DFT results

Formula & Symmetry & lab value & Method & Remark & Result \\
\hline
BaEr2Se4 & Pnma & - & HSE06 hybrid DFT & 4f levels left out & theoretical direct band gap 2.10 eV; theoretical band gap in the presence of spin-orbit coupling 1.99 eV \\
Mo5Bi14O36 & C2 & - & HSE06 hybrid DFT & - & theoretical direct band gap 3.82 eV; theoretical band gap in the presence of spin-orbit coupling 3.58 eV; theoretical density 7.84 g/cm^3; formation energy with respect to competing phases 1 meV/atom \\
PtHgO2 & P21/c & - & r2SCAN meta-GGA & - & theoretical direct band gap 1.33 eV \\
plumbous fluoride (PbF2) & P42/mnm & PbF2 (cubic, Fm-3m): band gap 5.0 eV; PbF2 (phase not stated): band gap 5.8 eV (300 K), density 8.24 g/cm³ (293 K, one of two values) & HSE06 hybrid DFT & - & theoretical direct band gap 5.14 eV; theoretical band gap in the presence of spin-orbit coupling 4.31 eV; theoretical density 6.53 g/cm^3; formation energy with respect to competing phases 57 meV/atom \\
cubic lutetium digermanate & - & - & r2SCAN meta-GGA & - & theoretical direct band gap 4.45 eV \\
trilithium vanadate (Li3VO4) & Pmn21 & optical gap 3.87 eV (single crystal, UV-visible transmission edge) & DFT (PBEsol) & - & theoretical direct band gap 4.11 eV \\
PdBeCl6 & P1 & - & HSE06 hybrid DFT & - & theoretical direct band gap 2.25 eV; theoretical band gap in the presence of spin-orbit coupling 2.21 eV \\
Ag2ZnSiO4 & Pc & - & HSE06 hybrid DFT & - & theoretical direct band gap 2.33 eV; theoretical band gap in the presence of spin-orbit coupling 2.18 eV \\
Sn6NiO8 & Fm-3m & - & r2SCAN meta-GGA & - & theoretical direct band gap 1.66 eV \\
InCdAgSe3 & Cm & - & HSE06 hybrid DFT & - & theoretical direct band gap 0.74 eV; theoretical band gap in the presence of spin-orbit coupling 0.71 eV \\
In2Ba2Se5 & Pbca & - & HSE06 hybrid DFT & - & theoretical direct band gap 2.36 eV \\
GaPO4 & P21/c & GaPO4 (P3121): band gap 7.1 eV, density 3570 kg/m³ & HSE06 hybrid DFT & - & theoretical direct band gap 6.74 eV; theoretical density 2.85 g/cm^3; formation energy with respect to competing phases 7 meV/atom \\